Calculated properties

formula, symmetry, system, functional, remark, result, measured
CaCo2P2, "P4/nmm, no. 129", "(100) surface plane, film thickness 3.8 Å", DFT-LDA, -, computed band gap 0.00 eV, -
InGa3P3As, Amm2, "neutral H interstitial, 32-atom cell, from the pure elements", MACE-MPA-0 (machine-learned potential), -, formation energy 1.04 eV, -
ordered HgSe0.5Te0.5, "Pmn21, no. 31", "(010) surface plane, film thickness 9.0 Å", PBEsol+D3, doubtful: it includes the strain energy of another functional's geometry, surface energy 0.34 J/m2, -
Zr2TiZn3, P4/mmm, -, HSE06 hybrid DFT, -, density of states within about 0.2 eV of the Fermi level 0.210 states/eV per atom, -
InGaPSb, "P3m1, no. 156", "(11-20) surface plane, film thickness 6.3 Å", r2SCAN meta-GGA, doubtful: it includes the strain energy of another functional's geometry, surface energy 0.34 J/m2, -
ZrCuGaSe3, "Cmcm, no. 63", "(010) surface plane, film thickness 13.4 Å", r2SCAN meta-GGA, -, mean distance to the nearest neighbour 2.550 Å; distance between the film's outermost nuclei 12.75 Å; shortest distance between two atoms 2.392 Å, -
TaAs2, -, "film, in (101) orientation,, approximately 10 Å thick, with Si on the outermost As sites", DFT (PBEsol), -, density of states within about 0.2 eV of the Fermi level 0.420 states/eV per atom, -
RuCoGaGe, "F-43m, no. 216", "(110) surface plane, film thickness 6.2 Å", AM05, -, density of states within about 0.2 eV of the Fermi level 0.855 states/eV per atom, -
chalcopyrite CuGaS2, I-42d, "C substituting for S, 1 in 16", r2SCAN meta-GGA, -, lattice constant a 5.287 Å; lattice constant c 10.37 Å; mean distance from the doped site to its 4 nearest neighbours 1.935 Å; change in volume per atom -2.547 %, -
Mn3Fe4, R3m, "Ru substituting for Fe (site 1 of 4), 25% Ru", r2SCAN+rVV10, "not the ground state; doubtful: the cells may be in different spin or electronic states, so their differences needn't come from the stated change", density of states within about 0.4 eV of the Fermi level 0.867 states/eV per atom, -
ordered RuCl2.5I0.5, "Amm2, no. 38", "point defect Va_Cl^{0} (site 2 of 3), 32-atom supercell", BEEF-vdW, -, density of states within about 0.4 eV of the Fermi level 0.779 states/eV per atom, -
Ta2NbO6, P42/mnm, "(101) surface, 8.6 Å film", DFT (PBEsol), -, electron affinity 4.66 eV, -
CoAgCu5, I4mm, "neutral Cu vacancy (site 1 of 5), 35-atom cell, from the pure elements", PET-OMat-S (machine-learned potential), -, formation energy 1.28 eV, -
Cs2NaTiCl6, "Fm-3m, no. 225", "(110) surface plane, film thickness 10.9 Å", DFT-LDA, -, work function 3.90 eV, -
wurtzite-derived beta-CuGaO2, -, -, HSE06 hybrid DFT, -, computed widest gap near the Fermi level 1.344 eV; computed gap between filled and empty levels 1.344 eV, "band gap 1.47 eV (powder, diffuse reflectance absorption edge)"
SrLaAuGe, F-43m, -, HSE06 hybrid DFT, -, density of states within about 0.2 eV of the Fermi level 0.115 states/eV per atom, -